Computed values

Sn7Si in R3m, No. 160, +0.75% biaxial strain in the (11-20) plane
functional: HSE
V/N: 33.5 Å³/atom

CsAgBr2 in P4/nmm, No. 129
functional: SevenNet-0 (machine-learned potential)
V/N: 38.0 Å³/atom
experimental value: CsAgBr2 (Cmcm): volume = 33.86 Å³/atom (diffraction)

ZnSiO3 in R3c, No. 161
functional: rigid-ion Morse (force field)
V/N: 8.9 Å³/atom
experimental value: ZnSiO3 (C2/c): volume = 11.05 Å³/atom (diffraction)

SrS2 in I4/mcm, at 3 GPa
functional: GGA-PBEsol
V/N: 22.0 Å³/atom

Zn2PBr in I-42d
functional: optPBE-vdW
V/N: 24.7 Å³/atom

CsK3NaH5 in Cm, No. 8
functional: GGA-PBEsol
V/N: 22.3 Å³/atom

In3Ga2P3As2 in Imm2, No. 44
functional: HISS
V/N: 24.0 Å³/atom

Hf2Al in Amm2
functional: r2SCAN+D3(BJ)
V/N: 19.9 Å³/atom

AgCuZnGeS4 in I-4, No. 82
functional: r²SCAN
V/N: 20.0 Å³/atom

TiPd2 in I4/mmm, No. 139
functional: EAM (force field)
remark: doubtful: it relaxed to a cell whose proportions differ from the given one's by over 8%
V/N: 16.3 Å³/atom

Zr3SeS2 in R32, No. 155
functional: r²SCAN
V/N: 18.7 Å³/atom

LiYPdSi in F-43m, No. 216
functional: LDA
V/N: 15.8 Å³/atom

In4N3Sb in Pm, No. 6
functional: GGA-PBEsol
V/N: 19.1 Å³/atom

MgZn2Te3 in Cmc21, No. 36
functional: r2SCAN+D4
V/N: 29.9 Å³/atom

TiTaCr4 in F-43m, No. 216, +2% biaxial strain in the (110) plane
functional: r²SCAN
V/N: 13.7 Å³/atom

Zr2Au in C2/m, No. 12
functional: r²SCAN
V/N: 21.0 Å³/atom
experimental value: Zr2Au (I4/mmm): volume = 20.52 Å³/atom (diffraction)